First-principles data

Compound	Space group	Case	experimental value	Functional	Remark	Result
manganese(II) selenide (MnSe)	P63/mmc, No. 194	constrained to the MnTe lattice	-	MS2	-	DOS(EF) 0.121 states/eV per atom; spin polarisation in the vicinity of the Fermi level 6.96 %; highest spin moment of any atom 4.471 Bohr magnetons
Nb2TiN3	I4/mmm	-	-	PBE	-	average DOS within approximately ±0.2 eV of the Fermi level 0.460 states/eV per atom
InBSb2	R3m, No. 160	P = 4.5 GPa	-	r2SCAN	-	average DOS within approximately ±0.2 eV of the Fermi level 0.188 states/eV per atom; ⟨vF⟩ 4.525 10⁵ m/s
anatase HfO2	I41/amd	-	HfO2 (P21/c): Debye temperature = 484 K (polycrystal, from elastic constants, from sonic-resonance elastic moduli)	MACE-MPA-0 (machine-learned potential)	-	Debye temperature (elastic) 327.0 K
Ge2SSe	R-3m, No. 166	-	-	rev-vdW-DF2	-	volume per atom 21.7 Å³ per atom
Al8P3As5	P2, No. 3	-	-	PBEsol	-	enthalpy of formation -0.48 eV per atom
GaBiI	P-3m1	-	-	PBE+D3(BJ)	-	unit-cell edge length a 4.320 Å; cell parameter along the c axis 11.34 Å; mass density 7.349 g/cm^3; mean nearest-neighbour (NN) spacing 2.955 Å
rock-salt lithium chloride	-	+2% biaxial strain parallel to (110), zero out-of-plane strain	LiCl (Fm-3m): highest zone-centre phonon = 201 cm⁻¹ (film, far-infrared transmission)	PBEsol	without LO-TO splitting	maximum zone-center phonon frequency (no LO-TO splitting) 191 cm⁻¹
PtPd2	Cmcm, No. 63	-	-	SevenNet-l3i5 (machine-learned potential)	-	volume per atom 15.5 Å³ per atom
ScInN2	C2/m, No. 12	-	-	PBE	doubtful	electron effective mass 0.18 m₀
In2AlGaAs4	P3m1, No. 156	-	-	PBEsol	-	enthalpy of formation -0.25 eV per atom
BaAl2HfO6	P4/mmm, No. 123	-	-	revPBE	-	harmonic mean of the directional hole effective masses 2.251 m₀
HfZr2WBr12	R-3m	-	-	PBEsol	-	enthalpy of formation -1.09 eV per atom
TiNbNO3	P21	-	-	HSE06	-	computed smallest direct gap 3.568 eV
silicon dioxide (SiO2)	C2/c, No. 15	-4.5% axial strain along [010] at fixed cross-section	-	Tersoff (force field)	-	elastic strain energy 9.380 meV per atom; axial stress under uniaxial loading (tensile positive) -4.181 GPa
Be5ZnO6	Cm, No. 8	-	-	RPBE	doubtful: it includes the strain energy of another functional's geometry	enthalpy of formation -2.28 eV per atom
Mo3Co	P4/mmm, No. 123	-	-	LDA (VWN)	-	net spin moment 0.40 μB/atom
FeYAsS	P4/nmm, No. 129	ferromagnetic (100) sheets with alternating magnetization	-	WC	doubtful: it includes the strain energy of another functional's geometry	total energy with respect to the ferromagnetically initialised solution -23.45 meV per Fe atom
TaNbN2	C2/m	-1.5% biaxial strain in the (001) plane	-	PBEsol	-	distance from N to its farthest first-shell neighbor 2.224 Å; out-of-plane strain ε⊥ for the (001) orientation 1.006 %
NaCaAsO4	Pnma, No. 62	-	-	B3LYP	-	computed energy gap 5.71 eV
In2Mn2N3Cl3	P-6m2, No. 187	-	-	HSE06	-	net spin moment 0.72 μB/atom
Li4NCl	R-3m, No. 166	-	-	PET-OMat-S (machine-learned potential)	-	single-crystal elastic constant C44 25.26 GPa
PbCaTi2O6	Cmcm, No. 63	-	-	PBE	-	harmonic mean of the directional hole effective masses 0.534 m₀
SnGeSi2O8	Pmmm	-	-	r2SCAN+rVV10	-	harmonic mean of the directional hole effective masses 1.368 m₀